Simulation summary

## hexagonal Y2Be3Si9O24 (P6/m)
r²SCAN, of the electrons alone, at long wavelengths results
RI: 1.565
double refraction: 0.027

## tetragonal AgAlI4 (I41/a)
r²SCAN, of the electrons alone, at long wavelengths results
double refraction: 0.080
RI: 2.008

## trigonal RaGaSiH (P3m1)
r²SCAN results
density: 6.09 g/cm3
formation energy with respect to competing phases: 16 meV per atom
atomisation energy per atom: 3.25 eV per atom

## orthorhombic TiGe2 (Cmcm)
r²SCAN results
cell volume per atom: 16 Å³/atom
experiment: TiGe2 (Fddd): volume 15.97 Å³/atom (diffraction)

## LiBa2AgAs2 (P-6m2)
PBE, averaged at 300 K results
average effective mass of holes: 0.271 mₑ

## chalcopyrite CuGaSe2 (I-42d)
a fit to the RPA's screening (on r²SCAN's bands) results
range-separation parameter μ: 1.22 Å⁻¹

## monoclinic TiSnO4 (P2/c)
r²SCAN results
calculated energy gap: 3.2 eV

## rhombohedral CsInO2 (R-3m)
r²SCAN+rVV10 results
density: 6.94 g/cm3
formation energy with respect to competing phases: 23 meV per atom
atomisation energy per atom: 4.00 eV per atom

## cubic Ba2LuTaO6 (Fm-3m)
DD-r²SCANH with spin-orbit coupling results
calculated energy gap: 5.9 eV

## Bi2O3 (P-421c)
r²SCAN results
E_form: -1.3 eV per atom
experiment: Bi2O3 (monoclinic, P21/c): formation enthalpy -574 kJ/mol, or -1.19 eV/atom (298 K)

## TaP (P-6m2)
phonons alone in r²SCAN, at 300 K results
electronic mean free path ℓ at T = 300 K calculated with r²SCAN: 26.7 nm

## defect chalcopyrite CdGa2Se4 (I-4)
the Wannier-Mott model (on r²SCAN's masses and permittivity) results
remark: by the Wannier-Mott model
calculated E_b of the optical-gap exciton: 0.04 eV

## LiAu2Ga (Fm-3m), wavelength: 633, thickness: 10
r²SCAN, from the optical spectrum results
free-carrier plasma frequency ω_p: 8.43 eV

## tetragonal SrPd2Ge2 (I4/mmm)
r²SCAN+rVV10 results
cell volume per atom: 20 Å³/atom

## Sr2I3Br (P21)
r²SCAN+rVV10 results
static dielectric constant κ: 9

## orthorhombic Cs3PO4 (Imm2)
r²SCAN results
cell volume per atom: 22 Å³/atom

## cubic Sr3LaPd4 (Im-3m), spin-unpolarized
r²SCAN results
shear modulus of elasticity: 21.6 GPa
Young's modulus: 57.3 GPa

## AgZn2GaTe4 (Pmn21)
r²SCAN+rVV10 results
density: 5.84 g/cm3
formation energy with respect to competing phases: 9 meV per atom
atomisation energy per atom: 2.86 eV per atom

## orthorhombic BaNbO2N (Pmma)
HSE06 results
calculated energy gap: 1.1 eV
experiment: BaNbO2N (alloy, Pm-3m): band gap 1.8 eV (optical absorption edge)

## monoclinic Cs2UO2Br4 (C2/m)
r²SCAN results
cell volume per atom: 34 Å³/atom
experiment: Cs2UO2Br4 (P21/c): volume 33.64 Å³/atom (diffraction)

## TlAgTe (P213)
r²SCAN results
E_form: -0.2 eV per atom
experiment: TlAgTe (Pnma): formation enthalpy -63.59 kJ/mol (298 K, EMF)

## cubic Ba2ZnF6 (Fm-3m)
HSE06, of the electrons alone, at long wavelengths results
double refraction: 0.000
RI: 1.550

## monoclinic Ga2GeS4 (P2)
HSE06 results
calculated direct band gap: 2.57 eV

## hexagonal K2O (P-62m)
the Wannier-Mott model (on r²SCAN's masses and permittivity) results
Wannier-Mott exciton binding energy: 0.531 eV
exciton Bohr radius (Wannier-Mott model): 4.4 Å